DFT results

Hf27Zr26RuN54 [P-1] by DFT (r2SCAN) => V/N 11.8 Å³ per atom
Bi4O4Se3 [Amm2] by hybrid DFT (HSE06) => V/N 19.7 Å³ per atom
MnPt4Zn3 [P4/mmm] by DFT (r2SCAN) => V/N 14.3 Å³ per atom
TiSnO4 [P-421m] by r²SCAN+U => V/N 11.3 Å³ per atom
Ca6SnO8 [Fm-3m] by DFT (r2SCAN) => V/N 14.4 Å³ per atom
scheelite-type barium tungstate by r²SCAN+rVV10 => V/N 16.5 Å³ per atom
LiLaSb [P4/nmm] by r²SCAN+rVV10 => V/N 26.0 Å³ per atom
WZ indium arsenide by HSE06+D3 => V/N 27.3 Å³ per atom [experiment: InAs (F-43m): volume = 27.79 Å³/atom (diffraction)]
LuAl7Ge8O28 [P1], no spin by hybrid DFT (HSE06) => V/N 11.8 Å³ per atom
SrCaLaBiO6 [Pc] by hybrid DFT (HSE06) => V/N 15.2 Å³ per atom
AcAu4Zn6 [P-6m2] by DFT (r2SCAN) => V/N 18.4 Å³ per atom
Tl2CdTe2 [Ibam] by r²SCAN+rVV10 => V/N 35.0 Å³ per atom